Within r²SCAN+rVV10 shifted to the HSE06 gap, C20H28Cd3N2O20 (space group P-1, no. 2) is found to have a refractive index at 589 nm in a direction 30° from the a axis of 1.55, an index of refraction at 589 nm almost perpendicular to the ab-plane of 1.85 and a refractive index at 589 nm for light polarized at 48° to b of 1.86.

β-PbAlO(BO3) was studied in r²SCAN shifted to the HSE06 gap, where its refractive index along the a axis at 589 nm equals 1.95, its RI at 589 nm (along b) equals 2.05 and its refractive index for 589 nm light polarised parallel to the c-axis equals 2.03.

Within r²SCAN+rVV10 shifted to the HSE06 gap, Rb3HgCl5 (space group I4/mcm, no. 140) is found to have a refractive index at 589 nm (E ⊥ c) of 1.72 and a refractive index for 589 nm light polarised parallel to the c-axis of 1.74.

Within r²SCAN+rVV10 shifted to the HSE06 gap, Rb2N2Se (space group C2/c, no. 15) is found to have a refractive index at 589 nm in a direction 19° from the a axis of 2.33, a RI at 589 nm (along b) of 2.35 and an index of refraction at 589 nm for light polarized 39° from the c-axis of 2.36.

B-type scandium sesquioxide was studied in r²SCAN shifted to the HSE06 gap, where its refractive index at 589 nm in a direction 8° from the a axis equals 2.06, its RI at 589 nm (along b) equals 2.11 and its index of refraction at 589 nm almost perpendicular to the ab-plane equals 2.11. In experiments on Sc2O3 (Ia-3), the refractive index is 1.96 (polycrystal, at 1060 nm).

Li2SrUF8 (space group I-4) was studied in r²SCAN+U shifted to the HSE06 gap, where its refractive index at 589 nm (E ⊥ c) equals 1.51 and its refractive index for 589 nm light polarised parallel to the c-axis equals 1.53.

Within r²SCAN+rVV10 shifted to the HSE06 gap, C16H10AgF6N4O2Sb (space group P-1, no. 2) is found to have a refractive index at 589 nm in a direction 16° from the a axis of 1.51, an index of refraction at 589 nm for light polarized 37° from the c-axis of 1.86 and a refractive index at 589 nm for light polarized at 23° to b of 1.96.

Within r²SCAN+U+rVV10 shifted to the HSE06 gap, MnAl2I6Br2 (space group C2/m, no. 12) is found to have a refractive index at 589 nm in a direction 29° from the a axis of 1.97, a RI at 589 nm (along b) of 1.98 and an index of refraction at 589 nm for light polarized 20° from the c-axis of 2.05.